Calculated properties

HSE06 gives Pd3Te4 (space group C2/m) an atomic volume of 23.1 Å³ per atom.
r²SCAN gives Sr2CaSnTe4 (space group P2/m) an atomic volume of 35.4 Å³ per atom.
PET-OMat-S (machine-learned potential) gives Ta4Co3Ru5Al4 intermetallic (space group P-43m) an atomic volume of 14.3 Å³ per atom.
Experiment gives Ag3PO4 (P-43n) a volume of 13.68 Å³/atom (diffraction). PBEsol predicts that silver(I) phosphate (space group R3c) has an atomic volume of 13.4 Å³ per atom.